DFT-r2SCAN gives Ti₃WN₆ [No. 2] a calculated band gap of 0.00 eV.

r2SCAN+U+rVV10 predicts that wurtzite CoO [No. 186] has a calculated direct band gap of 1.26 eV.

r2SCAN+rVV10 gives Sn₂NbSiS₆ [No. 2] a mean atomic volume of 24.4 Å3/atom.

DFT-r2SCAN gives rock-salt LaSe [No. 225] a net magnetization of 0.00 μB/atom.

DFT-r2SCAN gives MoCrAl₂Ge₂ [No. 5] a mean atomic volume of 14.7 Å3/atom.

DFT-r2SCAN gives BaMgSn₂Se₆ [No. 1] a net magnetization of 0.00 μB/atom.

r2SCAN+U predicts that PbCuF4 [I4/mcm] has a crystallographic density Dx of 6.53 g/cm³ and a decomposition energy ΔEd (compound minus competing phases) of 7 meV atom⁻¹.

DFT-r2SCAN predicts that Cd₄Nb₂O₉ [No. 165] has a net magnetization of 0.00 μB/atom.

DFT-HSE06 predicts that Ba₂MgIrO₆ [No. 166] has a calculated band gap of 1.90 eV.

r2SCAN+rVV10 predicts that the chalcopyrite CdGeAs₂ (110) surface [No. 122] has an E_surf of 0.70 J m⁻².

r2SCAN+rVV10 predicts that the Hg₃Cd₄Te₆I₂ (011̄1) surface [No. 156] has an E_surf of 0.28 J m⁻².

DFT-r2SCAN gives the NiPd₅P (112) surface [No. 123] a workfunction of 4.87 eV.

r2SCAN+rVV10 gives the BaSr₃Ag₄Bi₄ (100) surface [No. 12] an E_surf of 0.82 J m⁻².

DFT-r2SCAN gives Y₁₀TiB₁₆O₃ [No. 164] a mean atomic volume of 12.1 Å3/atom.

DFT-r2SCAN gives Ti4GaB7 [Cmmm] (no spin) an E_f of -0.98 eV per atom.

DFT-r2SCAN predicts that LaScN₂ [No. 12] has a mean atomic volume of 15.0 Å3/atom.

DFT-r2SCAN gives Pu₅AgHg₂ [No. 140] (remark: the magnetic order is undecided) a net magnetization of 0.00 μB/atom.

r2SCAN+rVV10 gives LiH [F-43m] a bulk modulus B0 of 27 GPa. Experiment gives LiH (Fm-3m) a bulk modulus of 33.7 GPa.

DFT-r2SCAN gives LaSc₂Ge₃ [No. 14] a mean atomic volume of 22.0 Å3/atom.

DFT-r2SCAN gives MnRhO₄ [No. 109] a decomposition energy ΔEd (compound minus competing phases) of 22 meV atom⁻¹.

r2SCAN+rVV10 predicts that Tm₂GeTe₄ [No. 13] has a crystallographic density Dx of 6.98 g/cm³ and a decomposition energy ΔEd (compound minus competing phases) of 29 meV atom⁻¹.

DFT-r2SCAN predicts that Rh₃Te₈ [No. 14] has an energy released in the reaction with solid sulfur of 0.15 eV per S atom.

r2SCAN+rVV10 gives NdFeTe₃ [No. 2] a mean atomic volume of 27.8 Å3/atom.

DFT-r2SCAN gives Cu4PdAl5O10 [C2/m] a crystallographic density Dx of 5.44 g/cm³, a decomposition energy ΔEd (compound minus competing phases) of 19 meV atom⁻¹, an E_coh of 5.56 eV per atom and a DOS at EF of 0.12 per eV per atom.

DFT-r2SCAN gives MnZr₃N₅ [No. 10] a mean atomic volume of 13.4 Å3/atom.

DFT-r2SCAN gives CuZr₂O₅ [No. 5] a calculated direct band gap of 0.82 eV.

DFT-r2SCAN gives Zr2W3B3 [P4/mbm] an E_f of -0.37 eV per atom.

r2SCAN+rVV10 gives CuAuGeSe3 [Pna21] a net magnetization of 0.00 μB/atom.

r2SCAN with spin-orbit coupling gives SrSn2As2 [R-3m] a r2SCAN+SOC band gap of 0.04 eV.

DFT-r2SCAN predicts that Mg₂Hf₂VN₅ [No. 12] has a bulk modulus B0 of 210 GPa.

DFT-r2SCAN gives CoAlB₃O₇(OH) [No. 42] a shear modulus G of 176 GPa and an elastic modulus of 429 GPa.

DFT-r2SCAN predicts that Ta₁₄NbRh [No. 65] has an E_f of -0.09 eV per atom.